| compound | symmetry | case | functional | remark | result | experiment |
|---|---|---|---|---|---|---|
| CPbY<sub>3</sub> | Pm-3m, no. 221 | after r2SCAN structural relaxation | DFT (PBEsol) | - | ballistic conductance per area (across the (001) plane) 0.352 ×10¹⁵ S/m²; ballistic conductance per area (across the (110) plane) 0.336 ×10¹⁵ S/m²; ballistic conductance per area (across the (111) plane) 0.335 ×10¹⁵ S/m² | - |
| acac_ad + HCOOH_ad → Hacac_ad + HCOO_ad on the (0001) surface of Co | - | Hacac: acetylacetone (enol), acac: acetylacetonate | r2SCAN+rVV10//rev-vdW-DF2 | the same calculation in rev-vdW-DF2 missed its lab check | activation barrier from the separately adsorbed reactants 0.61 eV | - |
| Ba2BiSb2 | Immm | axes a < b < c | r2SCAN meta-GGA | without dispersion, so weakly bound layers or chains may lie too far apart | lattice constant a 4.802 Å; lattice constant b 7.674 Å; lattice constant c 10.127 Å | a = 4.803, b = 7.688, c = 9.9 Å (293 K, diffraction, on the paper's own axes) |
| reaction Al(iPr-amd)* → Al* + iPr-amd* on Al-terminated θ-CuAl2(001) | - | iPr-amd: N,N'-diisopropylacetamidinate | r2SCAN+rVV10//rev-vdW-DF2 | the same calculation in rev-vdW-DF2 missed its lab check; no saddle, as the path falls straight to the products | energy of the proposed path's top above the adsorbed reactant 0.57 eV | - |
| C interstitial at the 48.9° asymmetric Σ51 (1 -4 0)/(-10 -2 7) grain boundary in bcc Mo | - | position 1 in the MLIP stability order of 123 sites (most stable = 1), coverage of 0.81 solute atoms per nm² | DFT (PBEsol) | not checked against measurements | segregation energy from its most stable site in bulk Mo (negative if bound) -2.61 eV | - |
| aqueous acid–base equilibrium [ZrCl<sub>3</sub>(OH)(H<sub>2</sub>O)<sub>2</sub>] ⇌ H⁺ + [ZrCl<sub>3</sub>(OH)<sub>2</sub>(H<sub>2</sub>O)]⁻ | - | - | PBE0-D3(BJ)/SMD//B3LYP-D4 with no outer waters and a literature proton hydration energy | the same calculation in ωB97M-V/SMD missed its lab check; the method's mean absolute error on like measurements is 4.1 log units | pKa at 25 °C 2.3 | - |
| single V atom on freestanding pristine monolayer 1T-PtSe<sub>2</sub> | - | as-landed position, N<sub>sheet</sub> = 48 with PBC | HSE06+rVV10 on r2SCAN+rVV10 geometries | - | highest filled level relative to the vacuum (on the atom's side) -5.16 eV; lowest empty level relative to the vacuum (on the atom's side) -4.13 eV | - |
| post-abstraction complex for TaF<sub>5</sub> + SiH<sub>3</sub> → TaF<sub>4</sub> + SiH<sub>3</sub>F (gas phase) | - | calculated as a doublet | ωB97X-D3(BJ) | - | entropy at 298 K and 1 bar relative to the separated reactants -123.9 J/(mol K); total Hirshfeld charge on the first reactant's atoms -0.25 e; net spin population on the first reactant's atoms 0.99 | - |
| a-SiO<sub>2</sub> (4.1 OH/nm²) | - | reaction O-H* + RuCpEt(CO)2 → O-Ru(C5H5)(CO)2* + C2H6 (RuCpEt(CO)2 = dicarbonyl(cyclopentadienyl)(ethyl)ruthenium), at a gas pressure of 10 Pa, in a 1.45 nm² simulation cell | transition-state theory on optB88-vdW//r2SCAN+rVV10 | r2SCAN+rVV10 missed its lab check on sticking probabilities; an approximate top, which may be no true saddle; one patch of a glass that a learned potential made; the slab has a lower form | Arrhenius activation energy of the reaction from the adsorbed state (250 °C) 1.04 eV; log10 of the rate constant of the reaction from the adsorbed state in s⁻¹ (250 °C) 4.1; log10 of the reverse rate constant in s⁻¹ (250 °C) -2.4; log10 of the reaction probability per collision (250 °C) -3.5 | - |
| removal of one neutral hydrogen atom from gaseous CHFI⁻ to leave CFI⁻ | - | - | ωB97M-V//ωB97X-D3(BJ) | not checked against measurements | dissociation energy at 0 K 3.33 eV | - |
| H-terminated AlN(0001) apart from the reaction site | - | reaction GaCH3(g) + NH2* → NH(GaH(CH3))* (insertion in a surface bond) at a surface Al atom, three out of four top-layer atoms carry H, as does an Al next to the site, 1.00 nm² simulation cell | r2SCAN+rVV10 | not checked against measurements; a higher saddle may lie on the way; an electron probably moves on adsorption; the surface has already gained unpaired spins; the surface rearranged as it relaxed | activation barrier (from the adsorbed state) 1.15 eV | - |
| Ag substituting for one W atom at a depth of 3.1 Å in Si-terminated tetragonal WSi<sub>2</sub>(112) | - | - | rev-vdW-DF2 | this method missed its lab check on pure metals | substitution energy (Ag taken from solid Ag, W returned to solid W) 2.59 eV; segregation energy (from the like site 5.1 Å deep, negative if this site is favored) -0.52 eV | - |
| InGaZnO4 | P2/m | F on O's site, Ga and Zn ordered in rows, charge +1, on the O site with 1 Zn at 1.98 Å and 3 In at 2.15 to 2.17 Å | r2SCAN meta-GGA | such values missed their lab check | initial-state O 1s binding-energy shift from the perfect crystal (mean over 2 atoms 2.8 Å from the defect's centre, the lower in value of 2 sorts there) 0.53 eV; initial-state O 1s binding-energy shift from the perfect crystal (one atom 2.8 Å from the defect's centre, the higher in value of 2 sorts there) 0.59 eV; initial-state O 1s binding-energy shift from the perfect crystal (one atom 2.9 Å from the defect's centre) 0.34 eV; initial-state O 1s binding-energy shift from the perfect crystal (mean over 2 atoms 3.0 Å from the defect's centre) 0.29 eV; initial-state O 1s binding-energy shift from the perfect crystal (mean over 5 atoms 3.3 Å from the defect's centre) 0.34 eV; initial-state O 1s binding-energy shift from the perfect crystal (one atom 4.3 Å from the defect's centre) 0.48 eV | - |
| non-crystalline In–Ga–Zn oxide with [In]:[Ga]:[Zn] = 1:3:6 | - | O atom (bonded to 4 Zn; 3.66 Å from the defect) at an O vacancy holding one H (charge -1; as H on metal; the missing O was bonded to 2 Ga and 2 Zn; nearest metals Ga at 1.8 Å, Ga at 2.2 Å, Zn at 2.4 Å, Zn at 2.6 Å and Zn at 2.9 Å) | r2SCAN meta-GGA | such values missed their lab check; a learned potential made the glass; metals trap two of the electrons, and in HSE06 such forms are almost never as stable as charge +1 | quadrupole coupling C_Q of ¹⁷O -1.71 MHz; field-gradient asymmetry η 0.75 | - |
| CsCl-type RuAl(110) / 4 atomic planes of rock-salt TiN(001) / CsCl-type RuAl(110) junction | - | bottom layer first, near-coincidence cell with 7, 10 and 7 surface unit cells, strain no more than 0.9%, twist angles between neighbouring crystals' close-packed directions θ<sub>1</sub> = 9°, θ<sub>2</sub> = 9° | RPBE | the same calculation in r2SCAN missed its lab check; an idealized interface; a lower structure may exist | work of adhesion (between the TiN and the upper RuAl) 1.53 J/m² | - |
| hydroxyl-terminated α-Al<sub>2</sub>O<sub>3</sub>(0001), 15.3 bridging OH per nm² | - | reaction O-H* + HfCl4 → O-HfCl3* + HCl (first ligand exchange), 1.37 nm² surface cell | ωB97M-V//r2SCAN+rVV10 | r2SCAN+rVV10 missed its lab check on barriers | activation barrier (from the adsorbed state) 1.20 eV; transition-state energy (relative to the separated reactants) -1.65 eV | - |
| gaseous SiPh(OMe) | - | name: methoxo(phenyl)silicon | ωB97M-V//ωB97X-D3(BJ) | - | change in the cation's energy on relaxing from the neutral's geometry -0.48 eV; change in the anion's energy on relaxing from the neutral's geometry -0.10 eV | - |
| Y/F co-substituted tetragonal HfO<sub>2</sub> of space group P42/nmc, with Y on 12.5% of cation sites and F on 6.25% of anion sites | - | cell and ions relaxed to zero stress, single Hf<sub>28</sub>Y<sub>4</sub>O<sub>60</sub>F<sub>4</sub> SQS cell | HSE06 hybrid DFT | not checked against measurements; the tetragonal cell is distorted, and is tetragonal only on average | mean optical permittivity 4.22 | - |
| clean RuAl(110) | - | O atom (bonded to 2 Al and 2 Ru of the surface; one of 2 alike) of reacted O2 (split into 2 × O (on Al and Ru)), 1.00 nm⁻² coverage | PBEsol ΔSCF on r2SCAN+rVV10 geometries | its lab check passed, but had no case like this; other products may be lower | core-level O 1s binding energy (from the Fermi level, calibrated to one measured line) 529.95 eV | - |
| wurtzite ZnO | P63mc | Na on Zn's site next to interstitial H, charge 0, Cs symmetry, local vibrational mode: the 3rd highest of 4, a bend or wag of H across its bond to O | r2SCAN meta-GGA | - | isotope shift of the harmonic wavenumber (D in place of the defect's H) -218.4 cm-1; harmonic H/D wavenumber ratio (D in place of the defect's H) 1.352 | - |
| bixbyite In2O3 | Ia-3 | W on In's site, C2-symmetric In site, charge +3, no free-carrier scattering | PBEsol (partly with r2SCAN force constants) + T-matrix and Boltzmann transport | the same calculation in r2SCAN missed its lab check on dopants that give free carriers; the defect's scattering is probably a little low | threshold defect concentration (lowering the lattice thermal conductivity at 300 K by 10%) 3.4e+19 cm⁻³; threshold defect concentration (lowering the lattice thermal conductivity at 300 K by 50%) 6.9e+20 cm⁻³ | - |
| Te⁻ formation from gas-phase TeBr⁻ by bromine atom loss | - | - | ωB97M-V//ωB97X-D3(BJ) | not checked against measurements | dissociation energy at 0 K 2.56 eV | - |
| reaction Al(C<sub>2</sub>H<sub>5</sub>)<sub>3</sub>Cl* + ScCl<sub>2</sub>* → Al(C<sub>2</sub>H<sub>5</sub>)<sub>2</sub>Cl* + Sc(C<sub>2</sub>H<sub>5</sub>)Cl<sub>2</sub>* on the Al/Sc-terminated Al<sub>3</sub>Sc(111) surface | - | - | optB88-vdW//rev-vdW-DF2 | this method puts whole depositions too far uphill | reaction energy (each species adsorbed separately) -0.76 eV | - |
| the aqueous cleavage of the Si-Si bond of Si(SiH3)F2-SiH3 (a cluster model of silicon) by HCl | - | 3 further explicit waters, etchant at 1 mol/L, its parts already together, associative path | PBE0-D3(BJ)/SMD//B3LYP-D4 | this method missed its lab check; in ωB97M-V/SMD it lies below a neighboring minimum, so is no barrier from that side | Gibbs energy of the first transition state relative to the separated reactants (Si-Cl forms and H transfer, 25 °C) 23.1 kJ/mol | - |